Simulation summary

| crystal | space group | system | method | remark | result | measured |
|---|---|---|---|---|---|---|
| TiV4Cr | F-43m | - | RPA@r2SCAN | doubtful: it includes the strain energy of another functional's geometry | formation energy 0.2 eV per atom | - |
| orthorhombic C2H6Cl5SeTa | Cmc2_1 | pressure: 2 GPa | revM11 | - | calculated band gap 8.5 eV | - |
| tetragonal MnNb2O6 (manganese(II) niobate) | P4_2/mnm | - | TASK | - | magnetic moment 0.6 μB per atom | - |
| orthorhombic BaO5PdSr2 | Immm | - | DFT (PBEsol) | - | formation energy -2.2 eV per atom | - |
| rhombohedral FeCl2 (iron dichloride) | R-3m | - | optB88-vdW | - | volume 21 Å³ per atom | volume = 21.91 Å³/atom (diffraction) |
| VNiGe | P-6m2 | +4.5% shear strain between [0001] and [1-100] | r2SCAN meta-GGA | - | reflectance at 589 nm 47.50 %; refractive index at 589 nm 3.567; refractive index at 193 nm 1.889; extinction coefficient at 193 nm 2.163 | - |
| tetragonal CrO (chromous oxide) | P4_2/mmc | (001)-plane biaxial strain: -1.6% | DFT (PBEsol) | - | largest spin moment on one atom 2.969 μB; magnetocrystalline anisotropy (positive for an easy axis) -0.088 meV/atom; magnetocrystalline anisotropy per volume (positive for an easy axis) -1.320 MJ/m³; orbital moment of the most magnetic element -0.014 μB; energy relative to the unstrained cell 2.094 meV/atom; mean in-plane stress, positive in tension -1.710 GPa | - |
| tetragonal GeSi | I-4m2 | - | DFT-LDA | - | volume 16 Å³ per atom | - |
| orthorhombic C5H6IN3O2 | P2_12_12_1 | pressure: 0.5 GPa | DFT-LDA | doubtful | hole mass (harmonic mean over directions) 7.779 m_e | - |
| trigonal HfSe8W2 | P-3m1 | - | vdW-DF2 | - | volume 33 Å³ per atom | - |
| orthorhombic Ir2MgSn2 | Pmmn | - | SevenNet-l3i5 (machine-learned potential) | - | bulk modulus 122 GPa | - |
| orthorhombic MgOSc3 | Cmcm | - | SevenNet-0 (machine-learned potential) | doubtful: it relaxed to a cell whose proportions differ from the given one's by over 8% | volume 18 Å³ per atom | - |